{"formula": "MnP-type PdGe", "sg": "Pnma", "case": "(100) surface, 11.7 Å film", "xc": "DFT-PBE", "surface formation energy [J/m²]": 1.26}
{"formula": "NbAs", "sg": "I41md, No. 109", "case": "phosphorus at the arsenic position (P_As), 1 in 18", "xc": "HSE06@PBE", "computed E_LUMO − E_HOMO [eV]": 0.085}
{"formula": "InGaS2", "sg": "P-3m1", "case": "sheet, 2 layers", "xc": "PBE+D3(BJ)", "orientationally averaged effective hole mass (harmonic average) [m0]": 4.442}
{"formula": "SnGe4Se2Te3(010) slab", "sg": "Cm, No. 8", "case": "4.1 Å film", "xc": "DFT-PBEsol", "remark": "doubtful", "computed minimum vertical band gap [eV]": 0.698}
{"formula": "In(111) slab", "sg": "Fm-3m, No. 225", "case": "10.7 Å film", "xc": "DFT (LDA)", "average distance from each atom to its closest neighbor [Å]": 3.185, "distance between the top and bottom atomic planes of the slab [Å]": 7.743, "minimum nearest-neighbour distance [Å]": 3.161}
{"formula": "AlGaCu2S4", "sg": "I-4, No. 82", "case": "silicon at the aluminum position (Si_Al), 1 in 4", "xc": "DFT-PBE", "substitution energy [eV]": 2.81}
{"formula": "YNbO4", "sg": "P2/c", "case": "Ti substituting for Y, 1 in 4", "xc": "DFT-PBE", "total spin magnetic moment of the cell [Bohr magnetons]": 0.999, "largest atomic spin magnetic moment [Bohr magnetons]": 0.786}
{"formula": "W3Mo2Si10", "sg": "C2/m", "case": "neutral Si vacancy (next to 1 Mo, 5 Si and 4 W), 30-atom cell, from the pure elements", "xc": "DFT (r2SCAN)", "defect formation enthalpy ΔHf [eV]": 2.89}
{"formula": "3C-AlN(110) slab", "case": "14.0 Å film", "xc": "WC", "surface formation energy [J/m²]": 2.43}
{"formula": "MnP-type PtGe", "sg": "Pnma", "xc": "DFT (r2SCAN)", "remark": "doubtful: it includes the strain energy of another functional's geometry", "enthalpy of formation [eV atom⁻¹]": -0.48, "experiment": "formation enthalpy -0.47 eV per atom (by direct synthesis calorimetry)"}
{"formula": "rutile GeO2(100) slab", "case": "6.6 Å film", "xc": "DFT-PBE", "remark": "doubtful: it includes the strain energy of another functional's geometry", "surface formation energy [J/m²]": 0.76}
{"formula": "NbTaN2", "sg": "P-6m2, No. 187", "case": "neutral tantalum monovacancy (V_Ta), 36-atom cell", "xc": "DFT-PBEsol", "electronic density of states near the Fermi level (within about 0.4 eV) [states/eV per atom]": 0.237}
{"formula": "In2AlBSb4", "sg": "Pmm2", "xc": "DFT (LDA)", "volume per atom [Å³/atom]": 27.4}
{"formula": "SiGeC2", "sg": "P-4m2, No. 115", "case": "neutral germanium-on-carbon antisite (Ge_C) (next to 2 Ge and 2 Si), 32-atom cell, from the pure elements", "xc": "PET-OMat-S (machine-learned potential)", "defect formation enthalpy ΔHf [eV]": 3.57}
{"formula": "PtPdGeSi", "sg": "Pmn21", "case": "(100) surface, 8.9 Å film", "xc": "DFT-PBEsol", "WF [eV]": 4.81}
{"formula": "TaZrHfS6", "case": "2D sheet", "xc": "DFT-PBE", "unit cell dimension a [Å]": 3.551, "b-axis lattice constant [Å]": 18.52, "vertical height h between the lowest and highest atoms [Å]": 2.999}
{"formula": "6R-CaSi2", "case": "aluminum at the silicon position (Al_Si) (site 1 of 2), 1 in 16", "xc": "DFT (r2SCAN)", "unit cell dimension a [Å]": 3.895, "unit cell dimension c [Å]": 30.41, "average bond length at the dopant site (3 nearest neighbors) [Å]": 2.416, "atomic volume change ΔΩ/Ω0 [%]": 1.556}
{"formula": "AlZr2Sb", "sg": "Pmn21, No. 31", "xc": "DFT-PBEsol", "computed energy band gap [eV]": 0.00}
{"formula": "ZrHf3", "sg": "Imm2, No. 44", "xc": "PET-OMAD-S (machine-learned potential)", "enthalpy of formation [eV atom⁻¹]": 0.00}
{"formula": "Na3TlTe3", "sg": "Pm-3m", "xc": "DFT (LDA)", "remark": "doubtful", "electronic density of states near the Fermi level (within about 0.4 eV) [states/eV per atom]": 0.512}
{"formula": "Ti2SSe3", "sg": "P3m1, No. 156", "xc": "PBE+D3(BJ)", "electronic density of states near the Fermi level (within about 0.4 eV) [states/eV per atom]": 0.303}
{"formula": "ZrHfC2(10-10) slab", "sg": "R-3m, No. 166", "case": "5.7 Å film", "xc": "PET-OMat-S (machine-learned potential)", "surface formation energy [J/m²]": 3.40}
{"formula": "1T-SnSe2", "sg": "P-3m1", "case": "sheet, 1 layer", "xc": "DFT-PBE", "E_vac − E_CBM [eV]": 4.98, "experiment": "SnSe2 (P-3m1): electron affinity 5.18 eV (n-type)"}
{"formula": "Sc2O2S", "sg": "P63/mmc, No. 194", "case": "titanium at the scandium position (Ti_Sc), 1 in 12", "xc": "hybrid DFT (HSE06)", "remark": "doubtful", "total spin magnetic moment of the cell [Bohr magnetons]": 1}